Task: estimate the HSE06+D3(BJ) result for hexagonal WMoS4 (P-6m2).
Answer: calculated E_g 1.47 eV
In the lab, WMoS4 (alloy, P63/mmc) shows a band gap of 1.4 eV (photoluminescence at ambient conditions).